How well do first-principles methods describe CaZn2(AsO4)2·4H2O (Pc)?

Volume. Calculations give 10.85 Å³/atom with r2SCAN. Experiment gives 10.87 Å³/atom (diffraction).